BiCl3 in Cmcm by r2SCAN+rVV10 => volume 25.0 Å³/atom; vs expt.: BiCl3 (Pna21): volume = 27.58 Å³/atom (diffraction)
Ge: germanium with 2 O added and 1 Ge removed, in charge state −2, structure 028de8 by PBEsol => energy change from the start -0.08 eV
rhombohedral CsNbF₆ in #148 by r²SCAN => E_form -3.44 eV/atom
(111) surface of rhodium at 100 Pa and 100 °C by PBE => energy change of the most favourable swap with the second atomic layer 0.00 eV, O + H reaction barrier 1.09 eV, E_a(OH + H) 0.79 eV, base-10 logarithm of the cleaning time in seconds 0.84
monoclinic Mo₂S₃ in #11 by r²SCAN => volumetric mass density 5.73 g/cm³, energy relative to competing phases 63 meV/atom, cohesive energy per atom 4.84 eV/atom, density of states at the Fermi energy 0.33 per eV per atom; vs expt.: density = 5.91 g/cm³ (monoclinic)
rock-salt MnO in Fm-3m by r2SCAN+U => E_form -1.97 eV/atom; vs expt.: formation enthalpy = -385.22 kJ/mol (manganosite, 298 K, calorimetry)
Cs2SnO2 in P-1, (10-1) surface by r2SCAN+rVV10 => E_surf 0.27 J m⁻²
rhombohedral BaTiF₆ in #166 by r²SCAN => self-trapped hole (STH) binding energy 1.44 eV, hole polaron level above the VBM 3.62 eV, hole polaron migration barrier 0.05 eV